Calculated properties

PBEsol predicts that AlBaGeH (P3m1, trigonal) (-0.8% axial strain in the [0001] direction) has an a-axis lattice constant of 4.336 Å, a c lattice constant of 5.062 Å, a density of 4.795 g/cm3, a mean NN distance of 2.148 Å, a shortest H–neighbor distance in the first coordination shell of 1.740 Å and a longest H–neighbour distance in the first coordination sphere of 1.740 Å. Experimentally, unstrained AlBaGeH (P3m1) has a = 4.345, c = 5.216 Å (300 K, diffraction).
CHGNet 0.3.0 (machine-learned potential) predicts that rock-salt strontium sulfide (+3% shear deformation between [001] and [110]) has an E_strain of 0.885 meV/atom and a shear stress component of 0.339 GPa.
PBEsol predicts that CaMg2As2 (P-3m1) has a theoretical minimum vertical band gap of 1.584 eV.
vdW-DF-cx predicts that L21 GaNi2Sc has an electronic density of states near the Fermi level (within about 0.2 eV) of 0.593 states/eV per atom and a mean Fermi speed of 4.749 10⁵ m/s.
r2SCAN gives rubidium (Im-3m, cubic) (at p = 3 GPa) a room-temperature resistivity of 5 μΩ·cm. In the lab, Rb (Im-3m) at ambient pressure shows a resistivity of 12 μΩ cm (291 K, conductivity, solid).
PBEsol predicts that TiHf2C3 (P-3m1, trigonal) (remark: without LO-TO splitting) has a maximum zone-center phonon frequency (no LO-TO splitting) of 681 cm⁻¹.
r2SCAN gives hcp yttrium a phonon resistivity ρ_ph perpendicular to c at T = 300 K of 89.58 μΩ·cm, a 300 K lattice-scattering resistivity along c of 36.67 μΩ·cm, an electron-phonon coupling constant λ of 0.716 and an electron mean free path at 300 K of 1.968 nm. As measured, it has a resistivity of 72 μΩ cm (α, hcp, in the basal plane, 298 K), a resistivity of 35 μΩ cm (α, hcp, along c, 298 K) and an electron–phonon coupling constant of 0.3 (α).
PBEsol predicts that fluorite-type strontium fluoride has a volume per atom of 16 Å³ per atom. In experiments on it, the volume is 15.54 Å³/atom (diffraction).